DFT results

Hf$_2$SbAs in P-6m2, No. 187 / r²SCAN / volume 22.4 Å³ per atom
cubic BaSnO3 in Pm-3m / r²SCAN+rVV10 / shear modulus 106 GPa / Young's modulus 261 GPa [measured: shear modulus 99.9 GPa (ceramic, 298 K, 95% dense), Young's modulus 244 GPa (powder, ultrasonic pulse-echo)]
calcium cadmium oxide Ca$_5$Cd$_3$O$_8$ in R-3m, No. 166 / r²SCAN+rVV10 / net magnetic moment 0.00 μB per atom
3R-MoSeS(0001) surface in R3m, No. 160 / r²SCAN+rVV10 / surface energy 0.21 J/m²
hafnium niobium oxide HfNb$_2$O$_7$ in Pa-3, No. 205 / r²SCAN / bulk modulus 53 GPa
Mn8Si3Sb3 in Fmm2 / r²SCAN / net magnetic moment 0.00 μB per atom
AuBi$_5$Ag$_6$Cs$_{12}$Cl$_{36}$ in C2/m, No. 12 / HSEsol / formation energy -1.41 eV per atom
calcium magnesium platinum oxide Ca$_{24}$Mg$_7$PtO$_{32}$ in Fmmm, No. 69 / r²SCAN / net magnetic moment 0.00 μB per atom
bismuth copper sulfide BiCuS in Pnma, No. 62, (201) face, slab: large / r²SCAN / adsorption energy of H by r2SCAN -0.02 eV / adsorption energy of Cl by r2SCAN -0.88 eV / adsorption energy of H less that of Cl by r2SCAN 0.86 eV
La$_4$TlKO$_4$Te$_3$ in Cmmm, No. 65 / r²SCAN / volume 25.2 Å³ per atom
palladium fluoride PdF$_2$ in Pbcn, No. 60 / HSE / largest atomic moment 1.44 μB / magnetisation 0.00 T / lead of parallel spins over the best other order -71 meV per magnetic atom
gallium aluminum oxide GaAlO$_2$ in Pna2$_1$, No. 33 / r²SCAN / net magnetic moment 0.00 μB per atom
cesium bismuth telluride CsBiTe$_2$ in R-3m, No. 166, elements: metals / r²SCAN+rVV10 / energy of the cheapest swap of two unlike atoms 2.19 eV
Al$_3$Mg$_8$Cu$_4$SiSe$_{16}$ in Cmm2, No. 35 / r²SCANh / theoretical band gap with spin-orbit coupling 1.34 eV / density 3.95 g/cm³ / energy above competing phases 62 meV/atom
La4MgRu9Rh6As48 in R-3 / r²SCAN / density 7.49 g/cm³ / cohesive energy 4.17 eV/atom / states at Fermi level 0.265 per eV per atom
SnGe9Si6 in F-43m / r²SCAN / binding energy of a hydrogen-like donor 12.5 meV / orbital radius of a hydrogen-like donor 40.4 Å / static permittivity that screens a point charge 14.3